Computed values

(10-10) layered hexagonal aluminum nitride surface (P6_3/mmc), slab thickness = 11.5 Å | HSE06@PBE | calculated smallest direct gap 2.856 eV [measured: AlN (F-43m): smallest direct gap 5.93 eV (film, spectroscopic ellipsometry)]
HfTi3N4 (C2/m) | r2SCAN | lattice constant a 5.296 Å | lattice constant b 3.059 Å | lattice constant c 10.09 Å | density 7.803 g/cm³ | mean distance to the nearest neighbour 2.149 Å | mean distance from Hf to its 6 nearest neighbours 2.204 Å